First-principles data

According to HSE03+SOC, Zn2Y3Sr (P4/mmm, No. 123) has a mean density of states in a window of roughly ±0.2 eV centred on E_F of 1.117 states/eV per atom.
According to HSE, InCu4Mn (F-43m, No. 216) has a mean density of states in a window of roughly ±0.2 eV centred on E_F of 0.307 states/eV per atom, a spin polarisation in the vicinity of the Fermi level of 17.80 % and a maximum local spin moment of 4.580 μB. In the lab, InCu4Mn (P63mc) shows an ordered moment of 4.5 μB (for Mn, at 22 K, by neutron diffraction).
According to HSE, B2 GaCo (Pm-3m, No. 221) ((111) plane strained biaxially by +3%, remaining dimensions unchanged) has a mean density of states in a window of roughly ±0.2 eV centred on E_F of 0.300 states/eV per atom, an average band velocity magnitude at E_F of 3.740 10⁵ m/s, a strain-induced change in total energy of 28.09 meV/atom and an average in-plane normal stress (+ tensile, − compressive) of 12.03 GPa.
According to HSE, L12 Pt3Fe ((001) plane strained biaxially by +1.6%, remaining dimensions unchanged) (remark: not the ground state) has a mean density of states in a window of roughly ±0.2 eV centred on E_F of 0.333 states/eV per atom, a spin polarisation in the vicinity of the Fermi level of -25.76 %, a maximum local spin moment of 3.880 μB, a strain-induced change in total energy of 12.29 meV/atom and an average in-plane normal stress (+ tensile, − compressive) of 7.983 GPa. Measurements on unstrained Pt3Fe (Pm-3m) find an ordered moment of 3.3 μB (for Fe).
At the r²SCAN level, Mo3Cr (Immm) (+1% biaxial strain in the (001) plane) shows a mean density of states in a window of roughly ±0.2 eV centred on E_F of 0.621 states/eV per atom, an average band velocity magnitude at E_F of 6.342 10⁵ m/s, a strain-induced change in total energy of 3.860 meV/atom and an average in-plane normal stress (+ tensile, − compressive) of 3.978 GPa.
According to GGA-PBEsol, Ga3Pd2La (P6/mmm, No. 191) has a mean density of states in a window of roughly ±0.2 eV centred on E_F of 0.403 states/eV per atom, a polarization-averaged intraband plasma energy of 5.654 eV, a Drude plasma frequency for light polarized in the basal plane of 5.947 eV, a Drude plasma frequency for light polarized along c of 5.016 eV, a direction-averaged resistivity scaling figure of merit (ρ_0λ) of 11.88 10⁻¹⁶ Ω m² and an ab-plane ρ × λ of 10.48 10⁻¹⁶ Ω m².
According to GGA-PBEsol, Sn2PtCuSr (I-4m2, No. 119) (cell parameters taken from SrCuPtGe2) has a mean density of states in a window of roughly ±0.2 eV centred on E_F of 0.438 states/eV per atom, a polarization-averaged intraband plasma energy of 5.814 eV, a Drude plasma frequency for light polarized in the basal plane of 5.561 eV, a Drude plasma frequency for light polarized along c of 6.290 eV, a direction-averaged resistivity scaling figure of merit (ρ_0λ) of 11.75 10⁻¹⁶ Ω m² and an ab-plane ρ × λ of 12.24 10⁻¹⁶ Ω m².
According to AM05, Mo2Nb (Cmmm, No. 65) (cell parameters taken from WMo2) has a mean density of states in a window of roughly ±0.2 eV centred on E_F of 0.512 states/eV per atom.
According to GGA-PBEsol, NbSr2O4 (I4/mmm, No. 139) ([110] axis strained uniaxially by -1%) has a mean density of states in a window of roughly ±0.2 eV centred on E_F of 0.397 states/eV per atom, a strain-induced change in total energy of 0.581 meV/atom and a uniaxial stress (tension positive) of -1.340 GPa.
At the HSEsol level, chi-Co3W ([0001] axis strained uniaxially by -3%) shows a mean density of states in a window of roughly ±0.2 eV centred on E_F of 0.251 states/eV per atom, a spin polarisation in the vicinity of the Fermi level of 10.03 % and a maximum local spin moment of 1.053 μB.
At the rMS-RPBEl level, Pb2ZrS3Se3 (P3m1, No. 156) shows a mean density of states in a window of roughly ±0.2 eV centred on E_F of 0.139 states/eV per atom.
According to DFT-LDA, SnNiPd2 (Fm-3m, No. 225) (cell parameters taken from Pd2AgSn) has a mean density of states in a window of roughly ±0.2 eV centred on E_F of 0.691 states/eV per atom, an average band velocity magnitude at E_F of 5.142 10⁵ m/s and a maximum local spin moment of 0.000 μB.
According to r²SCAN, Ti2Ag2C (R-3m) has a mean density of states in a window of roughly ±0.2 eV centred on E_F of 0.464 states/eV per atom, a polarization-averaged intraband plasma energy of 2.054 eV, a Drude plasma frequency for light polarized in the basal plane of 2.034 eV, a Drude plasma frequency for light polarized along c of 2.093 eV, a direction-averaged resistivity scaling figure of merit (ρ_0λ) of 30.10 10⁻¹⁶ Ω m² and an ab-plane ρ × λ of 30.63 10⁻¹⁶ Ω m².
According to r2SCAN+SOC, ZnAuLu2 (Pm, No. 6) has a mean density of states in a window of roughly ±0.2 eV centred on E_F of 0.546 states/eV per atom and an average band velocity magnitude at E_F of 3.792 10⁵ m/s.
At the GGA-PBEsol level, AlCu2Ba (R-3m, No. 166) ([0001] axis strained uniaxially by +1.5%) shows a mean density of states in a window of roughly ±0.2 eV centred on E_F of 0.515 states/eV per atom, an average band velocity magnitude at E_F of 5.685 10⁵ m/s, a strain-induced change in total energy of 0.992 meV/atom and a uniaxial stress (tension positive) of 1.073 GPa.
At the GGA-PBEsol level, Pd2PtZn (P4/mmm, No. 123) shows a mean density of states in a window of roughly ±0.2 eV centred on E_F of 0.945 states/eV per atom, a Hill-averaged shear modulus G_H of 54.20 GPa, an isotropic Young's modulus in the Voigt–Reuss–Hill (VRH) scheme of 149.4 GPa, an elastic modulus C11 of 239.8 GPa, an elastic modulus C12 of 183.2 GPa and an elastic modulus C13 of 184.7 GPa.